Calculated properties

According to PBE+D3, LaCu2 (space group P6/mmm) ((11-20) biaxial strain, ε∥ = -1.5%, ε⊥ = 0) has a density of states within about 0.2 eV of the Fermi level of 0.572 states/eV per atom and a mean Fermi velocity of 5.573 10⁵ m/s.
According to GFN1-xTB (tight binding), Ga3AlP3Sb (space group P3m1) has a volume of 23 Å³ per atom.
According to PET-MAD-S 1.6+D3(BJ) (machine-learned potential), Ga4AlSb5 (space group I-4) has a volume of 29 Å³ per atom.
According to DFT (PBEsol), In2GaAlO6 (space group R3) (+3% (10-10) biaxial strain) has an energy relative to the unstrained cell of 17.61 meV/atom and a mean in-plane stress, positive in tension of 8.384 GPa.
According to DFT (PBEsol), GaAl4PAs4 (space group R3m) (+1% (0001) biaxial strain) has a calculated band gap of 1.1 eV.
According to DFT (PBE), CoCuZnAl (space group P4mm) (external pressure of 8 GPa) has a magnetic moment of 0.0 μB per atom.
At the PET-OMat-S+D3(BJ) (machine-learned potential) level, NaLaTi2O6 (sodium lanthanum titanate) (space group P4/mmm) (-1% (110) biaxial strain) shows a volume of 12 Å³ per atom.
At the DFT (PBE) level, a sheet of HfSnS2Se2 (+3% uniaxial strain in its plane, at right angles to a shortest lattice vector) shows a lattice constant a of 3.695 Å, a lattice constant b of 6.805 Å, a mean distance to the nearest neighbour of 2.579 Å, a height between the outermost atoms of 3.106 Å, a shortest distance from S to its first shell of neighbours of 2.472 Å and a transverse strain in the plane of -0.598 %.
At the rev-vdW-DF2 level, In2B2N3P (space group Pmm2) (external pressure of 2 GPa) shows a volume of 14 Å³ per atom.
At the DFT (PBEsol) level, GeSiCSn (space group Pm) (-1.5% (010) biaxial strain) shows a calculated band gap of 0.0 eV.
According to rSCAN, ZrTi3S8 (space group P-4m2) (remark: doubtful: it includes the strain energy of another functional's geometry) has a formation energy of -1.4 eV per atom.
According to PET-OMAD-S (machine-learned potential), Sn3N4 (tin(IV) nitride) (space group P31c) has a formation energy of 0.2 eV per atom.
According to DFT (PBEsol), Zr2AsO (space group R-3m) (at 7.5 GPa) has a lattice constant a of 3.448 Å, a lattice constant c of 17.45 Å, a density of 7.583 g/cm³ and a mean distance to the nearest neighbour of 2.382 Å.
At the r2SCAN meta-GGA level, cinnabar mercuric telluride (+1% (0001) biaxial strain) shows a lowest optical phonon at the zone centre (negative if imaginary) of 21.51 cm⁻¹.
According to DFT (PBEsol), cubic perovskite strontium titanium oxide (ε_[110] = +2%, uniaxial) has a volume of 12 Å³ per atom. Experimentally, unstrained SrTiO3 (Pm-3m) has a volume of 11.85 Å³/atom (diffraction).
At the DFT (PBE) level, Al4NAs2Sb (space group R3m) shows a density of 3.790 g/cm³, a mean distance to the nearest neighbour of 2.297 Å, a lattice constant a of 3.909 Å, a lattice constant c of 39.09 Å and a mean distance from the N site to its 4 nearest neighbours of 2.195 Å.
At the MACE-MPA-0 (machine-learned potential) level, Eu3O2S (space group P-3m1) (remark: without LO-TO splitting) shows a highest zone-center phonon of 283 cm⁻¹.
According to DFT (PBEsol), SmCo2Ge2 (space group I4/mmm) ((001) biaxial strain, ε∥ = -2.4%, ε⊥ = 0) has a mean distance to the nearest neighbour of 2.431 Å, a shortest distance from Co to its first shell of neighbours of 2.283 Å and a longest distance from Co to its first shell of neighbours of 2.283 Å.
At the PET-OMat-S (machine-learned potential) level, Mg2ZnO3 (space group P-3m1) (+2% (0001) biaxial strain) shows a lowest optical phonon at the zone centre (negative if imaginary) of 125.7 cm⁻¹.
According to PBE+U, BaSr2V2O6 (space group C2/m) has a magnetic moment of 0.4 μB per atom.
At the DFT (PBEsol) level, CdZnSe2 (space group P63mc) (-1.5% (0001) biaxial strain) shows a lowest optical phonon at the zone centre (negative if imaginary) of 29.67 cm⁻¹.
At the MACE-MPA-0 (machine-learned potential) level, AlTiNbO6 (space group P42nm) (remark: without LO-TO splitting) shows a highest zone-center phonon of 808 cm⁻¹.
According to PET-OMat-S (machine-learned potential), Mn2SiO4 (space group I-42m) (remark: not the ground state) has a shear modulus (Hill average) of 24.96 GPa, a Young's modulus (Hill average) of 68.30 GPa, an elastic constant C11 of 125.9 GPa, an elastic constant C12 of 79.98 GPa, an elastic constant C13 of 75.14 GPa and an elastic constant C33 of 87.79 GPa. In the lab, Mn2SiO4 (olivine, Pnma) shows a shear modulus of 54 GPa (single crystal, 298 K, isotropic average).
At the MACE-MPA-0 (machine-learned potential) level, YSc2In2N5 (space group R-3m) shows a formation energy of -1.0 eV per atom.
At the DFT (PBE) level, LiAgCl3 (space group R3c) shows a volume of 22 Å³ per atom.
At the DFT (PBE) level, Y2Sc2Al3N7 (space group R-3m) shows a formation energy of -1.4 eV per atom.
At the PET-OMat-S (machine-learned potential) level, In2Al5N7 (space group I-4m2) shows a lowest optical phonon at the zone centre (negative if imaginary) of 84.04 cm⁻¹.
According to DFT (PBE), RbSmFe4As4 (space group P4/mmm) has a formation energy of -0.4 eV per atom.
According to PET-MAD-S 1.6 (machine-learned potential), Zr4S7Se (space group R3m) has a shear modulus (Hill average) of 28.31 GPa, a Young's modulus (Hill average) of 69.53 GPa, an elastic constant C11 of 82.29 GPa, an elastic constant C12 of 23.37 GPa, an elastic constant C13 of 20.16 GPa and an elastic constant C33 of 91.44 GPa.
According to PET-OMat-S (machine-learned potential), PtCrO2 (space group C2/m) (remark: doubtful) has an elastic Debye temperature of 426.1 K.
At the DFT (PBEsol) level, AgNa7O4 (space group R-3m) shows a formation energy of -0.9 eV per atom.
According to DFT (PBE), beta-YDS (space group C2/m) has a shortest distance from Si to its first shell of neighbours of 1.639 Å and a longest distance from Si to its first shell of neighbours of 1.648 Å.